At the Stillinger-Weber (force field) level, Zn2SeTe [P-4m2] shows a C44 of 37.03 GPa, a Poisson's ratio from the Hill-averaged bulk and shear moduli of 0.315, a longitudinal wave velocity of the polycrystalline aggregate of 4.636 km/s, a polycrystalline shear wave velocity of 2.409 km/s and a Debye temperature from elastic constants of 272.2 K.

According to MACE-MPA-0 (machine-learned potential), GaScO3 [R-3c] has a C44 of 62.90 GPa, a Poisson's ratio from the Hill-averaged bulk and shear moduli of 0.292, a longitudinal wave velocity of the polycrystalline aggregate of 7.029 km/s, a polycrystalline shear wave velocity of 3.810 km/s and a Debye temperature from elastic constants of 552.9 K.

According to r2SCAN meta-GGA, Au has a C44 of 27.02 GPa, a Poisson's ratio from the Hill-averaged bulk and shear moduli of 0.441, a longitudinal wave velocity of the polycrystalline aggregate of 3.115 km/s, a polycrystalline shear wave velocity of 1.013 km/s and a Debye temperature from elastic constants of 132.0 K. In the lab, it shows a C44 of 42 GPa (fcc), a Poisson's ratio of 0.42 (fcc, as drawn), a longitudinal speed of sound of 3.24 km/s (approximate), a transverse speed of sound of 1.2 km/s (approximate) and a Debye temperature of 165 K (fcc).

According to PET-OMat-S (machine-learned potential), AuAl2 [P-3m1] has a C44 of 58.87 GPa, a Poisson's ratio from the Hill-averaged bulk and shear moduli of 0.314, a longitudinal wave velocity of the polycrystalline aggregate of 4.332 km/s, a polycrystalline shear wave velocity of 2.257 km/s and a Debye temperature from elastic constants of 291.6 K. Experiment gives AuAl2 (Fm-3m) a Debye temperature of 192 K (from 197Au recoil-free fraction, Mössbauer recoil-free fraction).

At the MACE-MPA-0 (machine-learned potential) level, Pb2CuIn [P4/mmm] shows a C44 of 9.31 GPa, a Poisson's ratio from the Hill-averaged bulk and shear moduli of 0.430, a longitudinal wave velocity of the polycrystalline aggregate of 2.317 km/s, a polycrystalline shear wave velocity of 0.814 km/s and a Debye temperature from elastic constants of 93.40 K.

According to PET-OMat-S (machine-learned potential), Zr5C3Si2 [R-3m] has a C44 of 107.8 GPa.

At the SevenNet-l3i5 (machine-learned potential) level, CoCuAg2 [P4/mmm] shows a C44 of 60.48 GPa.

At the PET-OMAD-S (machine-learned potential) level, Ag6InSn [P4/mmm] shows a C44 of 30.03 GPa, a Poisson's ratio from the Hill-averaged bulk and shear moduli of 0.405, a longitudinal wave velocity of the polycrystalline aggregate of 3.603 km/s, a polycrystalline shear wave velocity of 1.437 km/s and a Debye temperature from elastic constants of 184.9 K.

According to MACE-MPA-0 (machine-learned potential), Zr2WC3 [I4/mmm] has a C44 of 181.7 GPa.

At the PET-OMat-S (machine-learned potential) level, MgTaHg6 [P-6m2] shows a C44 of 15.01 GPa, a Poisson's ratio from the Hill-averaged bulk and shear moduli of 0.390, a longitudinal wave velocity of the polycrystalline aggregate of 2.512 km/s, a polycrystalline shear wave velocity of 1.068 km/s and a Debye temperature from elastic constants of 129.2 K.

According to PET-MAD-S 1.6 (machine-learned potential), Sn3N4 [P31c] has a C44 of 44.00 GPa.

At the PET-OMat-S (machine-learned potential) level, TiSiC2 [P6_3mc] shows a C44 of 57.64 GPa.

At the SevenNet-l3i5 (machine-learned potential) level, Ru2PtCuAl [I4mm] shows a C44 of 105.6 GPa.

According to DFT (PBEsol), La3Al [Pm-3m] has a C44 of 29.12 GPa, a Poisson's ratio from the Hill-averaged bulk and shear moduli of 0.277, a longitudinal wave velocity of the polycrystalline aggregate of 3.420 km/s, a polycrystalline shear wave velocity of 1.901 km/s and a Debye temperature from elastic constants of 204.8 K. Measurements on it find a Debye temperature of 160 K (single crystal, calorimetric, T^3 term of the low-temperature heat capacity in 5 T).

According to SevenNet-l3i5 (machine-learned potential), RuNiAl2 [P4/mmm] has a C44 of 32.23 GPa, a Poisson's ratio from the Hill-averaged bulk and shear moduli of 0.389, a longitudinal wave velocity of the polycrystalline aggregate of 5.795 km/s, a polycrystalline shear wave velocity of 2.466 km/s and a Debye temperature from elastic constants of 352.4 K.

According to r2SCAN meta-GGA, Sc3Tl [Pm-3m] has a C44 of 33.85 GPa, a Poisson's ratio from the Hill-averaged bulk and shear moduli of 0.314, a longitudinal wave velocity of the polycrystalline aggregate of 4.056 km/s, a polycrystalline shear wave velocity of 2.110 km/s and a Debye temperature from elastic constants of 246.7 K.